Computed values

## tetragonal W8Pt [I4/mmm, No. 139]
GFN1-xTB (tight binding) results
volume: 17 Å³ per atom

## orthorhombic Nb4ReMo [Cmmm, No. 65], at 6 GPa
DFT (PBEsol) results
volume: 16 Å³ per atom

## NbTaGe [I4/mmm]
r2SCAN-L results
volume: 17 Å³ per atom

## orthorhombic Sc2S3 (scandium(III) sulfide) [Fddd, No. 70]
SevenNet-l3i5 (machine-learned potential) results
volume: 22 Å³ per atom

## orthorhombic CuAlSe2 (copper aluminum diselenide) [Pmm2, No. 25]
DFT (PBEsol) results
volume: 21 Å³ per atom
expt.: CuAlSe2 (I-42d): volume = 21.54 Å³/atom (diffraction)

## rhombohedral TaVCo3Cu [R3m, No. 160]
hybrid DFT (HSE06) results
remark: doubtful: the cells may be in different spin or electronic states, so their differences needn't come from the stated change
volume: 12 Å³ per atom

## orthorhombic LaZrNO2 [Imma, No. 74]
MACE-MPA-0+D3(BJ) (machine-learned potential) results
volume: 14 Å³ per atom

## cubic Ru2FeAl [Fm-3m, No. 225], +1.6% biaxial strain in the (110) plane
DFT (PBEsol) results
remark: not the ground state
volume: 13 Å³ per atom

## cubic Zn4GeSb3 [Pm-3m, No. 221]
DFT (r2SCAN) results
volume: 21 Å³ per atom

## orthorhombic Fe2CoCuB4 [Imm2, No. 44], -0.8% uniaxial strain along [100]
DFT (PBEsol) results
volume: 8 Å³ per atom

## monoclinic Sn6SSeTe4 [Cm, No. 8]
DFT (PBEsol) results
volume: 33 Å³ per atom

## rhombohedral H4GeNCl3 [R3, No. 146]
rev-vdW-DF2 results
volume: 17 Å³ per atom

## monoclinic Ba2MnP2O8 [C2/m, No. 12], -1.6% biaxial strain in the (001) plane
CHGNet 0.3.0 (machine-learned potential) results
volume: 17 Å³ per atom
expt.: unstrained Ba2MnP2O8 (P21/c): volume = 14.89 Å³/atom (diffraction)

## trigonal Sn2PtS3Se3 [P3m1, No. 156], -0.8% biaxial strain in the (0001) plane
HSE06+D3 results
volume: 23 Å³ per atom

## Ca3SnNb2O9 [P-3m1]
DFT (PBEsol) results
volume: 13 Å³ per atom

## cubic Y2AuMg [Fm-3m, No. 225], +2% biaxial strain in the (111) plane
DFT (PBEsol) results
volume: 24 Å³ per atom